Computed values

r2SCAN gives tetragonal Sc₄Ru₃Co in No. 139 a density of states within about 0.2 eV of the Fermi energy of 0.690 states/eV per atom.
r2SCAN gives orthorhombic Sc₃Te in No. 63 a B0 of 69 GPa.
PBEsol gives the (010) surface of YSeO3F in P21/m (14.0 Å film) a calculated band gap of 3.85 eV.
r2SCAN predicts that a (001) slab of TiCoGa₂ (around 9 Å in thickness, indices relative to the ordered structure's axes, outermost Ga exchanged for Si) has a work function of 4.67 eV.
DD-r2SCANH gives the neutral Fᵢ defect in orthorhombic Mg₃CdZn₂O₆ in No. 21 (24-atom host supercell) a calculated largest Eg near the Fermi energy of 2.591 eV, a calculated energy separation between the highest filled and lowest empty states of 1.601 eV, a cell spin magnetic moment of 1 μ_B and a maximum site-projected spin moment of 0.643 μ_B.
MACE-MPA-0 (machine-learned potential) predicts that a neutral Mo vacancy (site 1 of 4) in WMo7 in P4/mmm (32-atom cell, W-rich) has a ΔEf of 2.87 eV.
r2SCAN+SOC gives a neutral W-on-Mo antisite in TaNb2W4Mo in Pmmm (32-atom cell, from the pure elements) a ΔEf of 0.13 eV.
HISS gives VOF in Pnma a magnetization M of 0.67 μB/atom.
HSE06 gives monoclinic NaZr₂TiF₁₁ in No. 12 a calculated largest Eg near the Fermi energy of 6.654 eV, a calculated energy separation between the highest filled and lowest empty states of 1.441 eV and a maximum site-projected spin moment of 1.671 μ_B.
PBEsol gives the Bi_{Pt} defect (site 4 of 4) in a sheet of Pt₄S₃Se₅ (8.33% Bi doping) a calculated largest Eg near the Fermi energy of 0.712 eV and a calculated energy separation between the highest filled and lowest empty states of 0.151 eV.
PBEsol predicts that the neutral Vac_{La} defect (site 2 of 3) in monoclinic La₃LuO₆ in No. 6 (30-atom supercell, referenced to the pure elements) has a ΔEf of 11.99 eV.
r2SCAN gives a vanadium-on-Ti substitution (site 1 of 2) in tetragonal Ti₃Sn in No. 139 (1/27 substitution) (remark: doubtful: the cells may be in different spin or electronic states, so their differences needn't come from the stated change) a substitutional energy of 0.05 eV.
r2SCAN gives the Al_{Ru} defect in L12 NbRu₃ (1/24 substitution) (remark: doubtful) a substitutional energy of -1.07 eV.
r2SCAN predicts that RbNbAsO5Cl in P4/nmm has a formation enthalpy of -2.13 eV/atom.
PBEsol predicts that a neutral N interstitial in Ti2VMo5N4 in Pmm2 (24-atom cell, from the pure elements) has a ΔEf of -3.05 eV.
r2SCAN gives the O_{S} defect (site 3 of 3) in wurtz-stannite AgCd₂GaS₄ (1/16 substitution) a calculated largest Eg near the Fermi energy of 1.484 eV and a calculated energy separation between the highest filled and lowest empty states of 1.484 eV. In the lab, undoped AgCd2GaS4 (Pmn21) shows a band gap of 2.15 eV (300 K).
PET-OMat-S+D3(BJ) (machine-learned potential) predicts that monoclinic MgCd₄SeTe₄ in No. 8 has a formation enthalpy of -0.48 eV/atom.
PBEsol gives the (11-20) surface of Sc4Au2CuGa in R-3m (9.4 Å film) a calculated band gap of 0.00 eV.
r2SCAN gives the Mg_{Bi} defect in monoclinic CaBi₂O₄ in No. 12 (1/8 substitution) a cell spin magnetic moment of 1 μ_B and a maximum site-projected spin moment of 0.159 μ_B.
r2SCAN predicts that the Si_{Ga} defect (site 1 of 2) in trigonal Ga₂Al₄P₃As₃ in No. 156 (1/8 substitution) has a lattice parameter along the a axis of 3.931 Å, a c lattice constant of 19.36 Å, an average bond length at the dopant site (4 nearest neighbors) of 2.341 Å and a relative change in volume per atom of -0.191 %.
SevenNet-l3i5 (machine-learned potential) gives tetragonal CsTl₂NbTe₄ in No. 121 a C11 of 23.48 GPa, a C12 of 9.11 GPa, a C13 of 7.77 GPa, a C33 of 18.98 GPa and a C44 of 0.70 GPa.
WC gives the (1 1 1) cubic Rb₂RuI₆ surface in No. 225 (12.7-Å-thick slab) a maximum site-projected spin moment of 1.382 μ_B.
PBEsol predicts that Mg substituting for Mn in θ-MnN in I4/mmm (1 in 16) has a density of states within about 0.4 eV of the Fermi energy of 0.514 states/eV per atom, a spin polarisation in the vicinity of the Fermi level of 0.32 %, a cell spin magnetic moment of 4.279 μ_B and a maximum site-projected spin moment of 2.798 μ_B.
r2SCAN gives orthorhombic HfGaAl₂ in No. 69 a lattice parameter along the a axis of 5.486 Å, a unit cell dimension b of 5.491 Å, a c lattice constant of 9.010 Å, a density ρ of 7.396 g/cc, an avg. NN distance rNN of 2.743 Å and a mean interatomic distance between aluminum and its 12 nearest neighbouring atoms of 2.897 Å.
HISS gives rhombohedral LiLuS₂ in No. 166 a C44 of 23.26 GPa, a Poisson's ratio (Hill) of 0.240, a vL (polycrystal) of 4.394 km s⁻¹, a polycrystalline shear wave velocity of 2.569 km s⁻¹ and a Debye temperature from elastic constants of 315.7 K.
r2SCAN gives the P_{O} defect (3-fold site) in orthorhombic Zr₃GeO₈ in No. 42 (1/16 substitution) a cell spin magnetic moment of 1 μ_B and a maximum site-projected spin moment of 0.337 μ_B.
OFR2 predicts that tetragonal UNCl in No. 129 (remark: doubtful) has a density of states within about 0.4 eV of the Fermi energy of 1.010 states/eV per atom and a spin polarisation in the vicinity of the Fermi level of 98.67 %.
LDA gives the (1 0 0) orthorhombic SrIrO₃ surface (8.4-Å-thick slab) (remark: doubtful: the cells may differ in a second way, such as a distortion that only some of them made, so their differences needn't come from the stated change) a work function of 4.58 eV. When SrIrO3 (orthorhombic perovskite, Pnma) is measured, the work function is 5.3 eV (film, XPS secondary electron cut-off).
HSE06 predicts that the (101̄0) hexagonal YCuZn surface in No. 189 (12.2-Å-thick slab) has a calculated band gap of 0.00 eV.
HSE06 predicts that the (010) surface of In2VO5 in Cmcm (10.7 Å film) has a maximum site-projected spin moment of 1.305 μ_B.
PBEsol gives cubic HoTl₃ in No. 221 a density of states within about 0.2 eV of the Fermi energy of 2.235 states/eV per atom, an average Fermi velocity of 2.139 10⁵ m/s, a spin polarisation in the vicinity of the Fermi level of -76.39 % and a maximum site-projected spin moment of 3.570 μ_B.
HSE06 predicts that the (1 0 0) tetragonal FeCoPd₂ surface in No. 139 (5.6-Å-thick slab) (remark: doubtful: the cells may be in different spin or electronic states, so their differences needn't come from the stated change) has a work function of 4.45 eV.